Compound & Symmetry & Method & Result & observed \\
\hline
BaSr3Ca2O6 & C2/m & rigid-ion Morse (force field) & Debye temperature (elastic) 389.9 K & - \\
CsCl-type IRb & - & B3PW91 & calculated bandgap 4.83 eV & IRb (Fm-3m): optical gap = 5.7 eV (lowest absorption peak) \\